Q: What does DFT-LDA give for Mg3 Se1 Te2 [P3m1]?
A: The CBM effective mass is 0.19 m₀.

Task: estimate the DFT (PBE) result for ordered Sn0.5Si0.5O2 [P21] (at 4.5 GPa) (remark: doubtful).
Answer: hole effective mass (harmonic mean over directions) 4.648 m₀

Q: What does r2SCAN+rVV10 give for a free-standing 2D crystal of Mo1 Se1 Te1 (remark: doubtful)?
A: The CBM effective mass is 0.63 m₀.

Q: What does DFT-LDA give for antiperovskite Ca3SnO [Pm-3m] (+2.25% uniaxial strain along [001])?
A: The wavenumber of the lowest-lying optical phonon at the Brillouin zone centre (negative if imaginary) is 114.9 cm⁻¹.

Q: What does HSE06 hybrid DFT give for Ge1 Mg1 N2 [R3m] (at 10 GPa)?
A: The calculated E_gap is 1.7 eV.
Experimentally, Ge1 Mg1 N2 (Pna21) has a band gap of 4.28 eV (film, optical transmittance).

Q: What does DFT-LDA give for Nb1 S8 Ti2 V1 [Pmmm]?
A: The total magnetic moment per atom is 0.0 μB per atom.

Q: What does GFN1-xTB (tight binding) give for wurtzite CuCl (+2% uniaxial strain along [1-100])?
A: The wavenumber of the lowest-lying optical phonon at the Brillouin zone centre (negative if imaginary) is 50.16 cm⁻¹.

Task: estimate the GW (G₀W₀@PBE) result for Pt1 S6 Se2 Sn3 [Cm] (at 2 GPa).
Answer: calculated Eg (direct) 1.277 eV

Q: What does DFT (PBEsol) give for O3-NaCoO2 (remark: doubtful)?
A: The hole effective mass (harmonic mean over directions) is 5.274 m₀.

Task: estimate the DFT (PBEsol) result for Cs2Pb2Cl3Br3 [P4mm] (at 0.5 GPa).
Answer: calculated E_gap 1.9 eV
Experiment gives CsPbBr1.5Cl1.5 (alloy, Pnma) at ambient pressure a band gap of 2.6 eV (diffuse reflectance).

Q: What does DFT (PBE) give for altaite (PbTe) (-0.5% biaxial strain in the (001) plane)?
A: The mean atomic volume is 35 Å^3/atom.
In the lab, unstrained PbTe (Fm-3m) shows a volume of 33.90 Å³/atom (diffraction).

Task: estimate the DFT (PBE) result for BaAl2TiO6 [P4/mmm].
Answer: CBM effective mass 0.99 m₀

Task: estimate the BLYP result for Al3 As1 P1 Sb1 [Imm2].
Answer: CBM effective mass 0.12 m₀

Task: estimate the MACE-MPA-0 (machine-learned potential) result for B3 In1 N4 [P-43m].
Answer: mean atomic volume 8 Å^3/atom

Task: estimate the PET-OMat-S (machine-learned potential) result for Ba2 O6 Ru1 V1 [P4/mmm] (+1.2% shear strain between [100] and [001]).
Answer: strain energy 0.547 meV per atom and σ_shear 1.123 GPa

Task: estimate the DFT (PBEsol) result for Al3 Ga3 In2 N8 [Pm] (-1% biaxial strain in the (100) plane).
Answer: CBM effective mass 0.19 m₀